Within r²SCAN+U, NaV3O8 [P21/m] is found to have a volume of 12 Å³ per atom.
VSiO3 [R-3] was studied in r²SCAN+U, where its formation energy equals -2.7 eV per atom.
Within HSE06 hybrid DFT, ZnTiN2 [P63mc] is found to have a theoretical band gap of 2.0 eV.
Within DFT-LDA, MnRu3P2 [Pmn21] is found to have a net magnetic moment of 0.0 μB per atom.
Tl2AgTaS4 [C2/c] was studied in r²SCAN+rVV10, where its net magnetic moment equals 0.0 μB per atom.
NaH4BO4 [Cc] was studied in r²SCAN+rVV10, where its density equals 2.05 g/cm³, its energy above competing phases equals 20 meV/atom and its cohesive energy equals 4.45 eV/atom. In experiments on NaH4BO4 (triclinic, P-1), the density is 1.91 g/cm³.
K2FeP2 [Ibam] was studied in r2SCAN meta-GGA, where its volume equals 26 Å³ per atom.
ThCl4 [I422] was studied in r²SCAN+rVV10, where its net magnetic moment equals 0.0 μB per atom.
MnFe2As3 [P63/mmc] was studied in r2SCAN meta-GGA, where its net magnetic moment equals 0.0 μB per atom.
Within r2SCAN meta-GGA, ScHf2V3Al3 [R-3m] is found to have a formation energy of -0.3 eV per atom.
Na2PbP4O12 [P4/nbm] was studied in HSE06 hybrid DFT, where its net magnetic moment equals 0.0 μB per atom.
Within r2SCAN meta-GGA, MnPt [Imma] is found to have a density of 14.11 g/cm³, an energy above competing phases of 25 meV/atom, a cohesive energy of 5.19 eV/atom and a states at Fermi level of 0.17 per eV per atom.
ThMn12-type LaFe12 was studied in r2SCAN meta-GGA, where its net magnetic moment equals 2.4 μB per atom.
Within r²SCAN+U+rVV10, CrWCl6 [P-31m] is found to have a formation energy of -1.2 eV per atom.
Within DFT (PBE), Mg5NiMnO8 [Immm] is found to have a volume of 10 Å³ per atom.
Within PBEsol+DMFT at 600 K, VO [Cmcm] (double counting: following, kelvin: 600) is found to have a magnetic ions' share of the states at the poorer edge of the gap by DMFT, taken as 0 if there is no gap or a wide band sets it of 92 %.
Within HSE06 hybrid DFT, NaLi5YSb3 [P63mc] is found to have a formation energy of -0.8 eV per atom.
Within r2SCAN meta-GGA, MgZr2In7 [P4/m] is found to have a bulk modulus of 74 GPa.
NiAs2O6 [P-31m] was studied in r2SCAN meta-GGA, where its formation energy equals -1.3 eV per atom.
Within r2SCAN meta-GGA, RbCuCrS3 [Cmcm] is found to have a volume of 21 Å³ per atom.
CrB-type YSi (compare: elements) was studied in DFT (PBEsol), where its band gap in PBEsol equals 0.00 eV. Experiment gives it a band gap of 0 eV (metallic, no gap).
Fe2CoPd [R-3m] was studied in r2SCAN meta-GGA, where its volume equals 13 Å³ per atom.
KBaW2O6 [P4/mmm] was studied in r2SCAN meta-GGA, where its theoretical band gap equals 0.0 eV.
Within r²SCAN linear response, Monte Carlo, HTT La2NiO4 is found to have a Néel temperature by linear response of 271 K. Measurements on La2NiO4 (Cmce) find a Néel temperature of 320 K (roughly, in a field of 1 T, by SQUID magnetometry, on a single crystal).